Simulation summary

## ordered Sc3Hf0.5Zr0.5 (space group Pm), superlattice, 1/1 stacking
DFT (PBEsol) results
V/N: 23 Å3/atom

## ordered Ga0.5Al0.5Se0.5S0.5, atomically thin sheet, 180°-twisted bilayer, Se-on-S stacking
HISS results
calculated direct gap E_g,dir: 3.303 eV

## ordered ScMnSi0.75Ge0.25 (space group Pm)
DFT (PBEsol) results
magnetic moment per atom: 0.4 Bohr magnetons per atom

## Fe2 Ni3 Pt1 (space group P4/mmm)
DFT-LDA results
magnetic moment per atom: 1.2 Bohr magnetons per atom

## A15 Nb3Si (space group Pm-3n)
DFT (PBEsol) results
mean density of states in a window of roughly ±0.4 eV centred on E_F: 1.075 states/eV per atom

## ordered Mg0.5Zn0.5O (space group P4/mmm), superlattice, 1/1 stacking
r2SCAN-L results
V/N: 10 Å3/atom

## Bi1 Ga2 Sb1 (space group P-4m2), superlattice, 1/1 stacking
r2SCAN meta-GGA results
theoretical density: 6.415 g/cm3
mean nearest-neighbour (NN) spacing: 2.691 angstrom
lattice constant a: 4.420 angstrom
unit cell dimension c: 6.230 angstrom
average distance from Sb to its 4 nearest neighbors: 2.677 angstrom
average distance from Bi to its 4 nearest neighbors: 2.730 angstrom

## ordered Hf0.5Ti0.5I2.5Br0.5 (space group Cm), superlattice, 1/1 stacking
rev-vdW-DF2+SOC results
remark: doubtful: the k-mesh, or the interpolation on it, may be too coarse
magnetic moment per atom: 0.1 Bohr magnetons per atom

## Co4 Cu1 Mn1 Sn2 (space group P4/mmm), superlattice, 2/2 stacking
SevenNet-l3i5 (machine-learned potential) results
formation energy per atom: 0.0 eV per atom

## Mo2 Ni1 Rh1 (space group Pmmn)
DFT (PBEsol) results
V/N: 14 Å3/atom

## Al3 Pt3 Ti2 (space group R-3m), superlattice, 1/1 stacking
DFT (PBEsol) results
mean density of states in a window of roughly ±0.4 eV centred on E_F: 0.616 states/eV per atom
VRH shear modulus G: 83.51 GPa
VRH-averaged elastic modulus E: 217.5 GPa
Voigt-Reuss-Hill Poisson ratio ν_VRH: 0.302
longitudinal sound speed in the polycrystalline material: 5.271 km s⁻¹
aggregate shear-wave velocity V_S: 2.805 km s⁻¹

## C15 yttrium dialuminide
r2SCAN meta-GGA results
V/N: 20 Å3/atom

## C1 Mo1 V1 (space group P-3m1), superlattice, 4/4 stacking
DFT (PBEsol) results
formation energy per atom: -0.3 eV per atom

## As2 La1 P2 Sc3 (space group Cmm2), superlattice, 2/2 stacking
MACE-MPA-0 (machine-learned potential) results
formation energy per atom: -1.4 eV per atom

## C1 S1 Y2 (space group R3m)
SCAN results
remark: doubtful: it includes the strain energy of another functional's geometry
formation energy per atom: -1.5 eV per atom

## Ag1 Al2 La1 Pt2 (space group P-3m1)
r2SCAN meta-GGA results
V/N: 19 Å3/atom

## ordered InBr0.5Cl0.5 (space group Pmmm), superlattice, 3/3 stacking
DFT (PBEsol) results
remark: doubtful
conduction-band effective mass: 0.25 m0

## tetragonal Mo2B (space group I4/mcm)
BLYP results
remark: doubtful: it includes the strain energy of another functional's geometry
formation energy per atom: -0.2 eV per atom
measured: formation enthalpy -106.8 kJ/mol (tetragonal)

## Ge2 Nb1 Ru3 V1 (space group R3m), superlattice, 1/1 stacking
TM results
mean density of states in a window of roughly ±0.4 eV centred on E_F: 0.191 states/eV per atom

## NiAs-type aluminium arsenide
r2SCAN meta-GGA results
formation energy per atom: -0.3 eV per atom
measured: AlAs (F-43m): formation enthalpy -0.603 eV/atom (298 K)

## As1 Se3 Sn1, atomically thin sheet, two monolayers stacked with a 180° twist, selenium above deeper-lying selenium
HSE06+D3(BJ) results
mean density of states in a window of roughly ±0.2 eV centred on E_F: 0.426 states/eV per atom

## Ag1 Ta1 (space group Cmme)
DFT-LDA results
mean density of states in a window of roughly ±0.4 eV centred on E_F: 0.696 states/eV per atom

## ordered Sn0.5Ge0.5O2 (space group P-421m), superlattice, 2/2 stacking
HSE06 hybrid DFT results
bulk modulus B_0: 226 GPa

## Zn4S2SeTe (space group I-4)
HSE06 hybrid DFT results
photon energy at which the absorption coefficient reaches 10 μm⁻¹: 3.913 eV
reflectance at 589 nm: 18.77 %
index of refraction n for 589 nm light: 2.529
extinction coefficient k at 589 nm: 0.000
index of refraction n for 193 nm light: 2.776
extinction coefficient k at 193 nm: 1.937

## Co1 Nb1 Si1 (space group Pnma)
MACE-MPA-0 (machine-learned potential) results
V/N: 13 Å3/atom

## Nb1 Ni2 (space group Immm)
RPA@r2SCAN results
formation energy per atom: -0.2 eV per atom

## Pt1 Se4 Ta1 (space group P-3m1), superlattice, 2/2 stacking
r2SCAN+D3(BJ) results
bulk modulus B_0: 42 GPa

## ordered Zr4CuAs0.5P0.5 (space group P422), superlattice, 1/1 stacking
PET-OMat-S (machine-learned potential) results
bulk modulus B_0: 111 GPa

## Fe1 Mn1 Ni4 Pt2 (space group P-4m2), superlattice, 2/2 stacking
r2SCAN meta-GGA results
calculated band gap: 0.0 eV

## Bi2 Po2 S1, atomically thin sheet
HSE12 results
ionization energy: 5.4 eV

## MgYCuAs2 (space group P3m1)
HSE06 hybrid DFT results
calculated band gap: 0.9 eV

## Au1 In2 (space group P63/mmc)
DFT (PBEsol) results
V/N: 22 Å3/atom
measured: Au1 In2 (Fm-3m): volume 22.91 Å³/atom (diffraction)